Computed values

## 15R-ZnS (space group R3m)
r2SCAN+rVV10 results
net magnetic moment: 0.0 μB/atom

## tetragonal intermetallic Fe₂NiBe₂Ga (space group P4/mmm, no. 123)
r²SCAN results
formation energy: -0.2 eV/atom

## Hf2Ir4InSn (space group P4/mmm)
PBEsol results
volume: 17 Å³/atom

## tetragonal Th₃GeO₈ (space group P4/nbm, no. 125), start: r²SCAN, carriers: holes
G0W0@r2SCAN, with spin-orbit coupling where it matters, at 300 K results
density-of-states mass of the holes by G0W0: 6.64 mₑ

## (110)-oriented tetragonal tantalum tungsten silicide TaWSi₄ surface (space group P4/mmm, no. 123)
r²SCAN results
surface energy: 2.4 J/m2

## GeTe (space group R-3m)
r2SCAN+rVV10 results
shear modulus: 20 GPa
Young's modulus: 49 GPa
observed: GeTe (R3m): shear modulus 23.4 GPa (ultrasonic pulse-echo time of flight), Young's modulus 50.9 GPa (resonant ultrasound spectroscopy at room temperature)

## rhombohedral MgScGaTiO₆ (space group R3, no. 146)
r²SCAN results
density: 4.50 g/cm³
energy above competing phases: 46 meV/atom
cohesive energy: 6.10 eV/atom

## (101̄1)-oriented rhombohedral intermetallic V₂Mo₆MnFe surface (space group R3m, no. 160)
r²SCAN results
surface energy: 2.9 J/m2

## monoclinic trifluorosulfonium tetrafluoroborate ((SF₃)(BF₄)) (space group P2₁/m, no. 11), (101̄) facet
r2SCAN+rVV10 results
surface energy: 0.1 J/m2

## SrZrO3 (space group Pnma)
HSE06 results
calculated band gap: 5.3 eV

## tetragonal lithium aluminum disulfide (LiAlS₂) (space group P4̄m2, no. 115), (100) facet
r²SCAN results
surface energy: 0.7 J/m2

## (010)-oriented monoclinic copper magnesium tantalum oxide Cu₃Mg₂TaO₆ surface (space group C2/m, no. 12)
r²SCAN results
ionization energy: 4.0 eV

## rhombohedral ScSiTe₃ (space group R3̄, no. 148), temperature: 600, bands: hse06, carriers: electrons, doping: 19
strained cells' stresses (r2SCAN+rVV10) results
longitudinal modulus, as AMSET was given it: 50 GPa

## orthorhombic trimagnesium dinitride (Mg₃N₂) (space group Pbcn, no. 60)
TASK results
calculated band gap: 3.0 eV
observed: Mg3N2 (anti-bixbyite, Ia-3): band gap 2.8 eV

## monoclinic Ba₄Ca₂NdAgHf₈O₂₄ (space group Pm, no. 6)
r²SCAN results
energy above competing phases: 51 meV/atom

## orthorhombic Be₂AsN₃ (space group Imm2, no. 44)
HSE06 results
volume: 8 Å³/atom

## Tc7Ni (space group P-6m2)
r²SCAN results
net magnetic moment: 0.0 μB/atom

## trigonal sodium strontium sulfide Na₂SrS₂ (space group P3̄m1, no. 164)
r2SCAN with the gap of HSE06, with independent particles results
film's extinction coefficient k at 193 nm: 1.30
film's refractive index n at 193 nm: 2.09

## monoclinic SiAsPS₆ (space group Cc, no. 9)
r2SCAN+rVV10 results
net magnetic moment: 0.0 μB/atom

## triclinic K₁₀Ge(PO₄)₄ (space group P1, no. 1)
r2SCAN+rVV10 results
net magnetic moment: 0.0 μB/atom

## tetragonal barium bismuth oxide Ba₄Bi₄O (space group P4/mmm, no. 123)
a learned potential, on a structure that the potential relaxed and DFT didn't results
volume by a learned potential, on a structure that it relaxed and DFT didn't: 33.40 Å³ per atom
formation energy by a learned potential, on a structure that it relaxed and DFT didn't: -1.213 eV per atom
energy above rivals by a learned potential, on a structure that it relaxed and DFT didn't: 188 meV per atom

## AgCuZnAlSe4 (space group I-4)
r2SCAN+rVV10 results
volume: 23 Å³/atom

## cubic uranium trisilicide (USi₃) (space group Pm3̄m, no. 221), (111) facet
r²SCAN results
surface energy: 1.2 J/m2

## orthorhombic barium nickel nitride Ba₂Ni₃N₂ (space group Cmce, no. 64)
r²SCAN results
volume: 19 Å³/atom